We ran PBE on Co3P [I-4] and found that its calculated energy gap is 0.00 eV.
We ran HSE06 on BaB2Se4 [#87] and found that its calculated energy gap is 3.19 eV.
We ran HSE06 on enargite-type copper selenophosphate and found that its calculated energy gap is 1.13 eV. Experiment gives it a band gap of 1.35 eV (optical band gap).
We ran HSE06 with spin-orbit coupling on PbThO3 [#221] and found that its calculated energy gap is 0.98 eV.